Calculated properties

## Ge2SbBiSe5, freestanding sheet, parallel-stacked bilayer, Se on top of Sb
DFT-LDA results
computed E_g (direct): 0.360 eV

## NiV2 (Fm-3m)
LAK results
density of states N(E) averaged over approximately E_F ± 0.4 eV: 1.594 states/eV per atom

## trigonal FeCoNi (P3m1, No. 156)
PW91 results
magnetic moment: 1.5 μB per atom
measured: Fe0.3333Co0.3333Ni0.3333 (alloy, Fm-3m): saturation moment per atom = 1.7 μB (5 K, SQUID magnetometry)

## tetragonal Ga2AsP (P-4m2, No. 115), superlattice period 3 + 3
GGA-PBE results
mass per unit volume: 4.579 g/cm^3
mean NN distance: 2.430 Å
lattice parameter a: 3.978 Å
unit cell dimension c: 16.87 Å
average bond length from P to its 4 closest atoms: 2.405 Å
average bond length from As to its 4 closest atoms: 2.467 Å

## wurtzite AlP
DFT-LDA results
harmonic mean of the directional hole effective masses: 0.428 m_0

## monoclinic Ta2W2GeSi7 (Pm, No. 6), superlattice period 2 + 2
GGA-PBEsol results
atomic volume: 14 Å3/atom

## MgCl2, freestanding sheet
PBE+D4 results
E_vac − E_CBM: 2.1 eV

## orthorhombic TiMo2RuCN (Imm2, No. 44), superlattice period 1 + 1
PET-OMAD-S (machine-learned potential) results
formation enthalpy: -0.4 eV/atom

## orthorhombic TaRuRhCo (Pmmm, No. 47)
SevenNet-0 (machine-learned potential) results
formation enthalpy: -0.3 eV/atom

## cubic SiGeO4 (F-43m, No. 216)
GGA-PBEsol results
lattice parameter a: 7.684 Å
mass per unit volume: 2.412 g/cm^3
mean NN distance: 1.628 Å
average bond length from Ge to its 4 closest atoms: 1.716 Å

## BaSrPt2Al2 (Pmm2), 2 + 2 superlattice
GGA-PBEsol results
mass per unit volume: 7.269 g/cm^3
unit-cell edge length b: 4.807 Å
average bond length from Ba to its 12 closest atoms: 3.467 Å
average bond length from Sr to its 12 closest atoms: 3.435 Å

## Sb2SeTe2, freestanding sheet, 2L, twist angle 0°, Se aligned over a subsurface Te atom
DFT-LDA results
remark: doubtful
IP: 4.7 eV

## Sc2SeTe2, freestanding sheet, bilayer, 180° twist, Te on top of Se
PBE+D3(BJ) results
lattice parameter a: 4.005 Å
mean NN distance: 2.775 Å
separation of the outermost nuclei along the surface normal: 17.05 Å
distance between the centres of the two layers: 10.35 Å

## orthorhombic FeCoB2 (Amm2, No. 38)
PET-OMat-S (machine-learned potential) results
formation enthalpy: -0.4 eV/atom

## tetragonal TiSiGe2 (P-4m2, No. 115), superlattice period 2 + 2
GGA-PBE results
density of states N(E) averaged over approximately E_F ± 0.4 eV: 0.459 states/eV per atom

## rocksalt HfC
GGA-PBE results
mass per unit volume: 12.61 g/cm^3
mean NN distance: 2.323 Å
lattice parameter a: 4.647 Å
average bond length from C to its 6 closest atoms: 2.323 Å
measured: density = 12.3 g/cm³ (fcc), a = 4.641 Å

## trigonal Cd2SiGeN4 (P3m1, No. 156), superlattice period 1 + 1
GGA-PBEsol results
atomic volume: 13 Å3/atom

## TaSTe, freestanding sheet, two monolayers in the same orientation, sulfur above sulfur
PBE+D3(BJ) results
lattice parameter a: 3.483 Å
mean NN distance: 2.577 Å
separation of the outermost nuclei along the surface normal: 9.636 Å
distance between the centres of the two layers: 6.259 Å

## InGaSe2, freestanding sheet, parallel-stacked bilayer, Se on top of Ga
r2SCAN+D3(BJ) results
remark: doubtful
IP: 5.6 eV

## trigonal CrFeN2 (P3m1, No. 156)
GGA-PBE results
density of states N(E) averaged over approximately E_F ± 0.4 eV: 0.729 states/eV per atom
spin polarization near E_F: 3.78 %
highest spin moment of any atom: 1.723 Bohr magnetons

## rhombohedral Ni2SeS (R3m, No. 160), superlattice period 1 + 1
r²SCAN results
formation enthalpy: -0.4 eV/atom

## monoclinic In3Ga3P5As (Cm, No. 8), superlattice period 1 + 1
MACE-MPA-0+D3(BJ) (machine-learned potential) results
atomic volume: 24 Å3/atom

## CuAu-ordered Ga2SbAs, superlattice period 1 + 1
r²SCAN results
Debye temperature from elastic constants: 302.4 K

## BiRuO3 (R3c)
r²SCAN results
formation enthalpy: -1.1 eV/atom